DFT results

formula & space group & case & method & remark & result & experiment \\
\hline
YWB4 & Pbam & - & r²SCAN & - & volume 10.6 Å³/atom & - \\
triclinic SnV16S24 & P-1, triclinic & - & r²SCAN & - & volume 17.8 Å³/atom & - \\
tetragonal KLa2Au4 & I4/mmm, tetragonal & - & PBEsol & - & formation energy per atom -0.59 eV/atom & - \\
rhombohedral NdAlF6 & R-3, rhombohedral & - & r²SCAN & - & theoretical density 4.06 g/cm^3 & - \\
orthorhombic Cs2MgBr4 & Pnma, orthorhombic & - & r2SCAN+rVV10 & - & computed bandgap energy 4.89 eV & - \\
orthorhombic ZrSn3O8 & P21212, orthorhombic & - & HSE06 & - & computed smallest direct band-gap energy Eg,dir 4.12 eV & - \\
tetragonal TiSi2 & I41/amd, tetragonal & - & r²SCAN & - & computed bandgap energy 0.00 eV & TiSi2 (Fddd): band gap 0 eV (a metal, no gap) \\
hexagonal PdReN2 & P63/mmc, hexagonal & (20-21) face & r²SCAN & - & surface formation energy 2.57 J/m^2 & - \\
tetragonal Ag2ZnSiTe4 & I-4, tetragonal & (102) face & r²SCAN & - & surface formation energy 0.34 J/m^2 & - \\
FeNi4Zn2B2As & P4/mbm & - & r²SCAN & - & net magnetic moment μ 0.00 Bohr magnetons per atom & - \\
orthorhombic Zr4IrPt3Au4 & Amm2, orthorhombic & (010) face & LDA & - & work function 4.73 eV & - \\
orthorhombic KYZnTe3 & Cmcm, orthorhombic & - & r2SCAN+rVV10 & - & volume 32.4 Å³/atom & - \\
CaTaN2 & Fd-3m & compare: mixture & PBEsol against the same mixture relaxed again & - & energy above the competing phase assemblage at the GGA-PBEsol level -28 meV atom⁻¹ & - \\
tetragonal Ti12Mo4N15 & P4/mmm, tetragonal & - & r²SCAN & - & theoretical density 6.38 g/cm^3; energy above the lowest-energy combination of other phases 36 meV atom⁻¹; E_coh per atom 6.43 eV/atom; DOS(EF) 0.40 per eV per atom & - \\
monoclinic Na3Li4SrAg2Mg2Te8 & C2, monoclinic & (201) face & r²SCAN & - & surface formation energy 0.30 J/m^2 & - \\
hexagonal BaPd & P63/mmc, hexagonal & (10-10) face & r²SCAN & - & surface formation energy 0.55 J/m^2 & - \\
Ti3Ga & I4/mmm & - & r²SCAN & - & net magnetic moment μ 0.00 Bohr magnetons per atom & - \\
orthorhombic ordered NbGaGe0.5Si0.5 & Amm2, orthorhombic & (111) face & r²SCAN & - & surface formation energy 1.63 J/m^2 & - \\
tetragonal CdIn2SnP4 & I-4, tetragonal & - & DD-RSH-CAM with spin-orbit coupling & - & computed DD-RSH-CAM minimum direct gap minus fundamental gap 0.00 eV & - \\
monoclinic BaSr2Si3N6 & P21/c, monoclinic & (100) face & r2SCAN+rVV10 & - & ionisation potential from a semi-local functional 1.37 eV; EA (semi-local DFT) -1.91 eV & - \\
BiAl(BO3)2 & R-3 & - & r2SCANh & - & computed smallest direct band-gap energy Eg,dir 5.74 eV; theoretical density 5.81 g/cm^3; energy above the lowest-energy combination of other phases 8 meV atom⁻¹ & - \\
rhombohedral BaB2O4 & R-3, rhombohedral & (01-15) face & r2SCAN+rVV10 & - & surface formation energy 0.47 J/m^2 & - \\
rhombohedral NiAlSi & R-3m, rhombohedral & - & r²SCAN & - & volume 13.8 Å³/atom & - \\
tetragonal BaMgPd & P4/nmm, tetragonal & - & r²SCAN & - & net magnetic moment μ 0.00 Bohr magnetons per atom & - \\
hexagonal K2Ta3Se6 & P-62m, hexagonal & - & r²SCAN & - & volume 24.3 Å³/atom & - \\
cubic Ag3ReO4Te & P213, cubic & - & r²SCAN & no self-trapped carrier was found & EST (electron) 0.00 eV & - \\
rhombohedral Bi2Cd3OF10 & R-3m, rhombohedral & - & r2SCAN+rVV10 & - & theoretical density 7.26 g/cm^3; energy above the lowest-energy combination of other phases 67 meV atom⁻¹; E_coh per atom 3.71 eV/atom & - \\
trigonal CsY2Hf3N6 & P-3m1, trigonal & - & r²SCAN & - & theoretical density 8.96 g/cm^3; energy above the lowest-energy combination of other phases 43 meV atom⁻¹; E_coh per atom 6.45 eV/atom; DOS(EF) 0.11 per eV per atom & - \\
cubic Ni2Zn3Ge & Fd-3m, cubic & - & r²SCAN & - & net magnetic moment μ 0.00 Bohr magnetons per atom & - \\
Cs6Ga13Al4Si4As13 & F-43m & - & r2SCAN+rVV10 & - & volume 24.1 Å³/atom & - \\
LiInTe2 & Pna21 & (010) surface, another cut & r²SCAN & - & surface formation energy 0.31 J/m^2 & - \\
monoclinic MgNiPt5Au3 & C2/m, monoclinic & (001) face, slab: large & r²SCAN & - & energy of adsorption of H2O (r²SCAN meta-GGA) -0.25 eV & - \\